With GFN1-xTB (tight binding), we obtain for IrCo3Si4 (R3) (-1% strain applied along the [0001] axis) a mean atomic volume of 12 Å3/atom. Calculations on In2Ga3AlAs6 (P1) (-2.4% biaxial strain in the (001) plane) with r2SCAN yield a harmonic average of the effective mass of holes over crystal directions of 0.156 m_e, an energy difference ΔE with respect to the unstrained lattice of 14.82 meV/atom and an average in-plane stress (tensile positive) of -4.090 GPa. Calculations on La3AlC (Pm-3m) (+1.5% biaxial strain in the (001) plane) with PET-MAD-S 1.6 (machine-learned potential) yield an energy difference ΔE with respect to the unstrained lattice of 5.370 meV/atom and an average in-plane stress (tensile positive) of 2.017 GPa. Calculations on In3P2As (Imm2) with PBE (remark: without LO-TO splitting) yield a highest-frequency Γ mode without LO–TO splitting of 311 cm^-1. Calculations on vacancy-ordered double perovskite Cs2SnCl6 (Fm-3m) (+0.8% uniaxial strain along [001]) with PBEsol yield a mass per unit volume of 3.570 g cm⁻³, an average nearest-neighbour interatomic distance of 2.718 Å, a d_min(Cl–first shell) of 2.450 Å, a longest Cl–neighbour distance in the first coordination sphere of 2.453 Å and an average lateral strain of -0.233 %. With vdW-DF-cx, we obtain for NaLa2FeO6 (R-3) (remark: doubtful: it includes the strain energy of another functional's geometry) an enthalpy of formation of -2.7 eV atom⁻¹. Calculations on SnO2 (P6222) with PBE+D3(BJ) yield a mean atomic volume of 23 Å3/atom. In experiments on SnO2 (P42/mnm), the volume is 11.92 Å³/atom (diffraction). With PBE, we obtain for fluorite-type platinum dialuminide (Fm-3m) a single-crystal elastic constant C44 of 43.53 GPa, a ν_H of 0.366, a longitudinal sound velocity v_l (polycrystalline) of 4.791 km s⁻¹, a speed of sound (shear waves, polycrystal) of 2.205 km s⁻¹ and a Θ_D (elastic) of 284.6 K. Calculations on novgorodovaite (CaCH2O3Cl) with LDA (remark: doubtful) yield an electron effective mass of 3.53 m_e. With r²SCAN+rVV10, we obtain for rhenium(VI) chloride (R-3) a mean atomic volume of 24 Å3/atom. Calculations on BaSrZr2O6 (P4/mmm) (+2.4% uniaxial strain along [001]) with PBEsol (remark: doubtful) yield a harmonic average of the effective mass of holes over crystal directions of 1.265 m_e. Calculations on Ir2Pd2GeSi3 (Pm) with PET-OMat-S (machine-learned potential) yield a K_0 of 162 GPa. Calculations on ZrMoS3Te (P3m1) with PBE+D3(BJ) yield an enthalpy of formation of -0.9 eV atom⁻¹. With PET-OMat-S (machine-learned potential), we obtain for Si3CSn2 (P3m1) (biaxially strained by +4.5% in the (0001) plane) an energy difference ΔE with respect to the unstrained lattice of 37.83 meV/atom and an average in-plane stress (tensile positive) of 5.943 GPa. With r2SCAN, we obtain for dilithium carbonate (P6_3/mmc) a calculated energy gap of 4.9 eV. Experimentally, Li2CO3 (C2/c) has an optical gap of 7.5 eV (roughly, between 7.1 and 7.6 eV by the onset's assumed shape, at 295 K, by reflection electron energy loss spectroscopy). With PBE, we obtain for a nanosheet of BiSbGa2Te6 (+6% in-plane biaxial strain) a calculated E_g (direct) of 0.658 eV.